Calculated properties

CsSbF4 in C2 by SCAN (remark: doubtful: it includes the strain energy of another functional's geometry) => heat of formation -2.72 eV/atom
Cr8 Hf2 Ta1 V1 in P-4m2 by PBEsol => heat of formation -0.07 eV/atom
CaGeSeO6 in P312 by r2SCAN => heat of formation -1.78 eV/atom
C2 Cd1 N2 S2 in C2/c by HSE06 => heat of formation 0.11 eV/atom; vs experimental value: C2 Cd1 N2 S2 (phase not stated): formation enthalpy 12.43 kcal/mol, or 0.077 eV/atom (298 K)
Ba2 Ge1 Zn7 in P-4m2 by PBEsol => heat of formation -0.21 eV/atom
Ca2 In1 in I4/mmm by r2SCAN => heat of formation -0.40 eV/atom
Al1 Br1 S1 in P2_1/m by LDA (remark: doubtful: it includes the strain energy of another functional's geometry) => heat of formation -1.25 eV/atom
C8H5FN2O6 in P-1 by HSE06+D3(BJ) (remark: doubtful: it includes the strain energy of another functional's geometry) => heat of formation -0.29 eV/atom
S2 Ti1 in C2/m by MACE-MPA-0 (machine-learned potential) (remark: doubtful: it includes the strain energy of another functional's geometry) => heat of formation -1.27 eV/atom; vs experimental value: S2 Ti1 (α, P-3m1): formation enthalpy -97.3 kcal/mol (298 K)
Nb4C3P in R-3m by PET-OMat-S (machine-learned potential) => heat of formation -0.57 eV/atom
Ru3RhNiAl5 in P4mm by r2SCAN+rVV10 => heat of formation -0.82 eV/atom
Ag3 Pd2 Ti3 in R-3m by PBEsol => heat of formation -0.09 eV/atom
ordered Sn0.5Si0.25Ge0.25O2 in I-4m2 by HSE06 => heat of formation -1.88 eV/atom
Ag2 Cu3 Pd1 Sn2 in Pm by PET-OMat-S (machine-learned potential) => heat of formation -0.07 eV/atom
YSc7N8 in R-3m by SevenNet-0 (machine-learned potential) => heat of formation -1.91 eV/atom
CoCrH6 in R-3 by RPA@r2SCAN => heat of formation 0.28 eV/atom
FeNiAl2 in P4/mmm by LDA => heat of formation -0.62 eV/atom; vs experimental value: AlFe0.5Ni0.5 (alloy, Pm-3m): formation enthalpy -89 kJ/mol (high-temperature direct synthesis calorimetry)
Cd1 Mn1 S2 in P-4m2 by r2SCAN+rVV10 (remark: not the ground state) => heat of formation -0.77 eV/atom
ordered Cd0.25Hg0.75S0.75Se0.25 in Amm2 by LAK => heat of formation -0.27 eV/atom
Cr1 Cu5 P1 in P4/mmm by OFR2 (remark: not the ground state; doubtful: it includes the strain energy of another functional's geometry) => heat of formation 0.16 eV/atom
Cd4 Pb1 Te5 in I4/mmm by PBEsol => heat of formation -0.26 eV/atom
La2 Sn3 Zn5 in P-4m2 by SOGGA => heat of formation -0.33 eV/atom
Hg2 Mg1 Se3 in P-3m1 by PET-OMAD-S (machine-learned potential) => heat of formation -0.44 eV/atom
C1 Si2 Sn1 in Ama2 by r2SCAN => heat of formation 0.48 eV/atom